DFT results

[PBEsol] Al2 Cd1 Ga2 Hg1 Te8 (C2, No. 5): crystal density = 5.746 g/cm3, ⟨d_NN⟩ = 2.659 Å, a = 8.630 Å, lattice parameter b = 11.84 Å, unit-cell parameter c = 8.641 Å, β (conventional cell) = 90.02 degrees
[PBEsol] ZrOs2 (P63/mmc), Sc substituting for Zr, 1 in 12: electronic DOS in a window of about ±0.4 eV centered on the Fermi energy = 0.897 states/eV per atom
[PBE] Al1 Cu1(10-11) surface (R-3m, No. 166), d_slab = 4.8 Å (remark: doubtful): electronic DOS in a window of about ±0.2 eV centered on the Fermi energy = 0.483 states/eV per atom
[PBE+D3(BJ)] Bi1 O4 P1 S4 Ta2 (Cm, No. 8), nanosheet, 1L: effective mass of electrons = 0.64 m_0
[PBE] Pd1 Pt1 Si1 (F-43m, No. 216), neutral V_Pt, 24-atom supercell: electronic DOS in a window of about ±0.4 eV centered on the Fermi energy = 0.419 states/eV per atom
[PBE] As2 Ni1(001) surface (C2/c, No. 15), d_slab = 7.9 Å: electron work function = 4.75 eV
[mBJ] PbSnO3 (R3c): calculated largest E_g near the Fermi energy = 2.485 eV, calculated occupied-unoccupied gap = 2.485 eV [expt.: PbSnO3 (Fd-3m): band gap = 2.8 eV (powder, UV-vis diffuse reflectance)]
[PET-OMAD-S (machine-learned potential)] Al3 In2 N6 Sc1(10-10) surface (P31m, No. 157), d_slab = 9.8 Å: surface energy σ = 1.49 J m⁻²
[r2SCAN] O5 Sn1 W1 (Cm, No. 8), Hf_Sn (site 2 of 3), site fraction 1/6: a = 12.52 Å, lattice parameter b = 7.133 Å, unit-cell parameter c = 7.167 Å, average bond length at the dopant site (5 nearest neighbors) = 2.053 Å, ΔV_atom/V_atom = -0.152 %
[r2SCAN] rock-salt YbS(001) surface, d_slab = 17.0 Å (remark: doubtful): ⟨d_NN⟩ = 2.750 Å, min. internuclear distance = 2.700 Å
[PBE+D3] gamma-GaSe (R3m, No. 160): effective mass of electrons = 0.12 m_0 [expt.: GaSe (phase not stated): electron mass = 1.6 m_e (along c)]
[WC] O14 P4 Ti1 V1 (P1, No. 1): maximum spin magnetic moment on a single atom = 0.980 μ_B